DFT results

Within DFT (r2SCAN), Ti3Pt7 in #12 is found to have a calculated band gap Eg of 0.00 eV.
Within r²SCAN+U+rVV10, rhombohedral GeSb2Te4 is found to have a magnetization M of 0.00 μB/atom.
Within DFT (r2SCAN), MoAlGe in #22 is found to have a crystallographic density Dx of 7.22 g/cm^3, a formation energy with respect to competing phases of 29 meV atom⁻¹, a crystal binding energy relative to isolated atoms of 4.60 eV atom⁻¹ and a density of states at the Fermi level of 0.55 per eV per atom.
Ge6SiO8 in #216 was studied in hybrid DFT (HSE06), where its calculated min. direct gap equals 3.64 eV.
Li2BaMg(PO4)2 in #147 was studied in hybrid DFT (HSE06), where its calculated min. direct gap equals 7.97 eV and its calculated band gap in the presence of spin-orbit coupling equals 7.88 eV.
Within DFT (r2SCAN), ilmenite CdTiO3 in R-3 is found to have a conduction-band density of states effective mass of 8.38 mₑ, a DOS effective mass md* for holes of 10.08 mₑ, a smallest vertical gap to the next band up among states near the conduction band edge of 0.38 eV, a lightest principal electron mass of 1.33 mₑ, a heaviest principal electron mass of 3.77 mₑ and a splitting between the spin-up and spin-down conduction band minima of 0.00 eV.
Within r²SCAN+U, Ti7SnV16O32 in #121 is found to have a V/N of 11.2 Å³ per atom.
Within the study of adsorption in HSE06+D4 (starting from r²SCAN's structures), the (001) surface of BaY2O4 in #62 is found to have a NH3 adsorption energy (HSE06+D4) of -0.95 eV.
Within hybrid DFT (HSE06), FeC3O3S in #2 is found to have a calculated min. direct gap of 3.64 eV.
Within r²SCAN+U, Ni5MnO4(BO3)2 in #62 is found to have a largest local moment of 2.67 Bohr magnetons, a μ0M of 0.00 T and an energy of the lowest non-ferromagnetic order relative to the ferromagnetic state of -35 meV per magnetic atom.
Within hybrid DFT (HSE06), NaCuSe2 in Pnnm is found to have a calculated min. direct gap of 1.47 eV and a calculated band gap in the presence of spin-orbit coupling of 0.81 eV.
Within DFT (PBEsol), Hf3GeN in #63 is found to have an E_form of -1.22 eV atom⁻¹.
As measured, ZnTe (F-43m) has a band gap of 2.26 eV, a band gap of 2.26 eV (bulk) and a density of 5.72 g/cm³. Within hybrid DFT (HSE06), ZnTe in #216 is found to have a calculated min. direct gap of 2.15 eV, a calculated band gap in the presence of spin-orbit coupling of 1.85 eV, a crystallographic density Dx of 5.52 g/cm^3 and a formation energy with respect to competing phases of -417 meV atom⁻¹.
Ru2Sn3 in I-42m was studied in DFT (r2SCAN), where its modulus of rigidity equals 41 GPa and its modulus of elasticity equals 109 GPa.
Within r²SCAN+rVV10, the (100) surface of cubic GeTe is found to have a valence band maximum below the vacuum level of 4.40 eV.
LiInSiSe4 in #82 was studied in r²SCAN+rVV10, where its magnetization M equals 0.00 μB/atom.